Calculated properties

- LaRhSiO (space group P4/nmm): r2SCAN volume 18.1 Å³ per atom
- η-phase Ti4Fe2O: r2SCAN volume 12.9 Å³ per atom; vs lab value: volume 12.82 Å³/atom (diffraction)
- CsY4Ni3C9 (space group Pmn2_1): r2SCAN volume 15.0 Å³ per atom
- ScFe2SiC (space group Cmcm): r2SCAN volume 12.4 Å³ per atom